Calculated properties

At the AK13 level, Sb<sub>Te</sub> (5-fold site) in CsRbTe<sub>3</sub> (Cc) (1 of 18 replaced) shows a computed widest gap in the density of states around E<sub>F</sub> of 0.858 eV and a computed energy gap between occupied and unoccupied states of 0.858 eV.
According to DFT (LDA), Zr<sub>Ta</sub> in 1T-TaS<sub>2</sub> (P-3m1) (doped with 25% zirconium) has a density of states within about 0.4 eV of the Fermi energy of 0.448 states/eV per atom.
According to DFT-HSE06, Ag<sub>2</sub>TeS<sub>3</sub> (Cc) has an a of 6.857 Å, a b lattice parameter of 11.66 Å, a cell length c of 8.012 Å and a β angle of the conventional unit cell of 114.0 °. When it is measured, a = 6.783, b = 11.567, c = 7.693 Å (single crystal, 300 K, single-crystal X-ray diffraction, on the paper's own axes).
According to PET-OMAD-S (machine-learned potential), Hf<sub>5</sub>ScAu<sub>8</sub> (Amm2) has a mean atomic volume of 18.4 Å3/atom.
At the DFT-PBEsol level, P<sub>Te</sub> in FrRb<sub>3</sub>Te<sub>2</sub> (P-4m2) (1 of 8 replaced) (remark: doubtful) shows a computed widest gap in the density of states around E<sub>F</sub> of 0.789 eV.
At the optB88-vdW level, Pd<sub>2</sub>B(010) surface (Pnnm) (5.1-Å-thick slab) (remark: doubtful) shows a density of states within about 0.2 eV of the Fermi energy of 0.488 states/eV per atom.
According to DFT-HSE06, La<sub>2</sub>FeAlO<sub>6</sub>(100) surface (I4/m) (10.8-Å-thick slab) (remark: not the ground state) has a conduction band minimum below the vacuum level of 3.14 eV.
At the DFT-r2SCAN level, Va<sub>La</sub><sup>×</sup> (next to 16 Al) in La<sub>2</sub>AgAl<sub>7</sub> (P4mm) (40-atom supercell, elemental reference states) shows a defect formation energy of 3.71 eV.
At the r²SCAN+D4+SOC level, CdHg<sub>2</sub>Zn<sub>2</sub>Se<sub>5</sub> (Imm2) (remark: doubtful: it includes the strain energy of another functional's geometry) shows a formation energy of -0.57 eV atom⁻¹.
At the DFT-PBEsol level, Ir<sub>4</sub>Ni(0001) surface (R-3m) (10.7-Å-thick slab) shows a surface energy γ of 2.82 J/m².
According to v2-sregTM, AgCu<sub>2</sub>Al<sub>4</sub>(100) surface (I4mm) (5.5-Å-thick slab) (remark: doubtful: the cells may differ in a second way, such as a distortion that only some of them made, so their differences needn't come from the stated change) has a density of states within about 0.2 eV of the Fermi energy of 0.410 states/eV per atom.
According to DFT-PBEsol, MgPt<sub>2</sub>Ni (P4/mmm) has a density of states within about 0.4 eV of the Fermi energy of 0.938 states/eV per atom, an electron spin polarization in an energy window around E<sub>F</sub> of -13.51 % and a maximum local spin moment of 0.507 μ_B.
At the r²SCAN+rVV10 level, N substituting for O (3-fold site) in V2O5 (C2/m) (1 in 20) shows a computed widest gap in the density of states around E<sub>F</sub> of 1.594 eV and a computed energy gap between occupied and unoccupied states of 1.594 eV. In the lab, undoped V2O5 (Pmmn) shows an optical gap of 2.31 eV (powder, diffuse reflectance).
According to r²SCAN+SOC, Ti<sub>10</sub>CuSb<sub>5</sub> (C2) has a density of states within about 0.4 eV of the Fermi energy of 0.845 states/eV per atom.
At the DFT-r2SCAN level, the (001) surface of Rh2MoO6 (P42/mnm) (13.5 Å film) shows a density of states within about 0.2 eV of the Fermi energy of 0.333 states/eV per atom.
According to DFT-r2SCAN, BaIn<sub>4</sub>Sb<sub>2</sub>(010) surface (C2/m) (7.6-Å-thick slab) (remark: doubtful: it includes the strain energy of another functional's geometry) has a surface energy γ of 0.36 J/m².
At the AM05 level, Y3CoTe (P21/m) shows a density of states within about 0.4 eV of the Fermi energy of 0.963 states/eV per atom.
According to DFT-r2SCAN, B substituting for O in Ti4Cu2O (Fd-3m) (1 in 4) has a substitution energy E<sub>sub</sub> of 5.15 eV.
At the DFT-PBEsol level, ZrFeNiSi<sub>2</sub>(100) surface (I-4m2) (3.7-Å-thick slab) shows a density of states within about 0.2 eV of the Fermi energy of 0.622 states/eV per atom.
According to PBEsol+D3, anticotunnite Li<sub>2</sub>O has a computed lowest direct band-gap energy E<sub>dir</sub> of 5.729 eV.
At the DFT-HSE06 level, Re substituting for Si in Mg2SiO4 (Cmc21) (1 in 6) (remark: doubtful: it includes the strain energy of another functional's geometry) shows a substitution energy E<sub>sub</sub> of 4.69 eV.
According to optB88-vdW, Sr<sub>8</sub>Mg<sub>4</sub>In<sub>12</sub>Al<sub>15</sub>Cd (I-4m2) has a density of states within about 0.4 eV of the Fermi energy of 0.276 states/eV per atom.
According to r²SCAN+SOC, ScHfP<sub>2</sub>(110) surface (I4<sub>1</sub>/amd) (3.7-Å-thick slab) has a surface energy γ of 1.51 J/m².
According to DFT-PBEsol, the (110) surface of Ru4RhAl5 (P4/m) (9.4 Å film) has a density of states within about 0.2 eV of the Fermi energy of 0.861 states/eV per atom.